DFT results

Compound; System; Functional; Computed band gap E_g [eV]; measured
B4 zinc oxide; (10-10) surface, 11.2 Å thick; HSE06@PBE; 2.55; bulk ZnO (P63mc): band gap = 3.37 eV (powder, 10 K, photoluminescence)